Rb2SnO2 (P212121)
functional: HSE
calculated minimum direct energy gap: 3.02 eV

barium trisulfide (Aea2)
functional: r2SCAN+rVV10
calculated E_gap: 1.3 eV
observed: BaS3 (P-421m): band gap = 2.51 eV (nanostructure, diffuse reflectance)

La7Pt5 (C2/m)
functional: r²SCAN
modulus of rigidity (G): 15 GPa
elastic modulus (E): 41 GPa

NaCa3MgFeSi4O14 (P1)
functional: r2SCAN+U
cell volume per atom: 13 Å^3/atom

Mn4PdS8 (C2/m)
functional: Meep, on r2SCAN
wire-grid polarizer extinction ratio at 248 nm: 18.3 dB
transmission of the wire grid at 248 nm: 42 %

Rb2TiTeO6 (Fm-3m)
functional: QSGW with the vertex
quasiparticle band gap from QSGW including vertex corrections: 3.33 eV
vertex-corrected QSGW direct band gap: 3.37 eV

LaZnGa3 (I4mm), spin-orbit: if heavy
functional: r²SCAN
ω_log: 10.9 meV
λ⟨ω²⟩ (r2SCAN, with any SOC correction): 69 meV²

BaPb2Bi2 (I4/mmm), (114) surface
functional: r2SCAN+rVV10
surface energy σ: 0.4 J m⁻²

GdCo4B4 (P42/nmc), (211) surface
functional: r²SCAN
surface energy σ: 2.3 J m⁻²

β-MgMoO4 (C2/m)
functional: HSE
electronic part of the relative permittivity (εel): 3.03
lowest optical phonon frequency at Γ: 51 cm^-1
highest phonon frequency at Γ with the non-analytical term correction: 1052 cm^-1

wurtzite-stannite copper zinc silicon selenide
functional: r2SCAN+rVV10
compression modulus: 74 GPa

Sm3AuO6 (P-1)
functional: HSE06, on the structure from r2SCANh, of the electrons alone, at long wavelengths
refractive index n (HSE06): 2.096
HSE06 birefringence: 0.268